DFT results

Mo6PtAg in Pm-3 by GGA-PBEsol -> volume 15 Å³/atom
Mg4Zn3O7 in I4/mmm, -1.5% biaxial strain in the (001) plane by rigid-ion Morse (force field) -> volume 9 Å³/atom
TiVNi2Si4 in #123 by GGA-PBEsol -> volume 12 Å³/atom
V2PtS4Se2 in P3m1 by r²SCAN+D3(BJ) -> volume 19 Å³/atom
YTiBr6 in #146 by rVV10 -> volume 31 Å³/atom
Pb2HfZrO6 in #1 by HSE -> volume 14 Å³/atom
TiRu2Al3 in #123 by rSCAN -> volume 14 Å³/atom
KNaAg2C4N4 in P2/m by PET-OMat-S (machine-learned potential) -> volume 22 Å³/atom
CuNiSn in #129 by MACE-MPA-0 (machine-learned potential) -> volume 16 Å³/atom
stannite-type Cu2ZnGeTe4, ε_[100] = +1.5%, uniaxial by WC -> volume 27 Å³/atom
ordered Sn0.25Si0.25Ge0.5 in #115, -0.75% biaxial strain parallel to (001) by GFN1-xTB (tight binding) -> volume 25 Å³/atom
plumbous chloride (PbCl2) in #11, +1% biaxial strain parallel to (100) by LAK -> volume 31 Å³/atom [experiment: unstrained PbCl2 (Pnma): volume = 25.91 Å³/atom (diffraction)]
BaLaAu4 in #65 by HSE -> volume 27 Å³/atom
BaSrAl4 in Imm2 by PET-OMat-S (machine-learned potential) -> volume 26 Å³/atom
BeMn2O3 in #44 by HSE (remark: not the ground state) -> volume 11 Å³/atom
NbPdGa in #194 by HSE -> volume 16 Å³/atom
discandium carbide (Sc2C) in #164, +0.5% biaxial strain parallel to (0001) by r²SCAN -> volume 18 Å³/atom
Ca5NbO6 in #12, ε_[100] = +1.2%, uniaxial by GGA-PBEsol -> volume 13 Å³/atom
WCuAl2 in #123 by EAM (force field) (remark: doubtful: it relaxed to a cell whose proportions differ from the given one's by over 8%) -> volume 15 Å³/atom
B5N4P in #82 by GGA-PBEsol -> volume 7 Å³/atom
RbAg3Te2 in #164, +1.6% biaxial strain parallel to (0001) by MACE-MPA-0 (machine-learned potential) (remark: doubtful: it relaxed to a cell whose proportions differ from the given one's by over 8%) -> volume 39 Å³/atom [experiment: unstrained RbAg3Te2 (C2/m): volume = 28.47 Å³/atom (diffraction)]
rhombohedral dibismuth triselenide in #166, ε_[0001] = -3%, uniaxial by rVV10 -> volume 30 Å³/atom [experiment: unstrained Bi2Se3 (R-3m): volume = 28.38 Å³/atom (diffraction)]
SrMgPt2Si2 in #164 by r²SCAN+SOC -> volume 19 Å³/atom
Ba2HgO2Br2 in #12, ε_[001] = +1.2%, uniaxial by r²SCAN -> volume 27 Å³/atom